r2SCAN+D3(BJ) run on PtHfS4 (P-3m1), (0001) biaxial strain, ε = -2% (remark: without LO-TO splitting) finished: highest-frequency Γ mode without LO–TO splitting = 353 cm⁻¹
HISS+SOC run on AlPd2Ta (P4/mmm) (remark: without LO-TO splitting) finished: highest-frequency Γ mode without LO–TO splitting = 293 cm⁻¹
PBEsol+U run on SbCrF6 (R-3) (remark: without LO-TO splitting) finished: highest-frequency Γ mode without LO–TO splitting = 541 cm⁻¹
HSE run on LiYSrSe3 (Cmcm) (remark: without LO-TO splitting) finished: highest-frequency Γ mode without LO–TO splitting = 411 cm⁻¹
DFT-LDA run on TiMg6O8 (Fm-3m), uniaxial strain ∥ [001]: -1.5% (remark: without LO-TO splitting) finished: highest-frequency Γ mode without LO–TO splitting = 671 cm⁻¹
GGA-PBEsol run on Sc2PBi (P63/mmc), +1% biaxial strain in the (11-20) plane (remark: without LO-TO splitting) finished: highest-frequency Γ mode without LO–TO splitting = 344 cm⁻¹
HSE run on ZnCdMgO3 (R3m) (remark: without LO-TO splitting) finished: highest-frequency Γ mode without LO–TO splitting = 590 cm⁻¹
GGA-PBEsol run on KO (potassium peroxide) (P-6m2) (remark: without LO-TO splitting) finished: highest-frequency Γ mode without LO–TO splitting = 791 cm⁻¹ [experiment: KO (Cmce): highest zone-centre phonon 762 cm⁻¹ (powder, Raman)]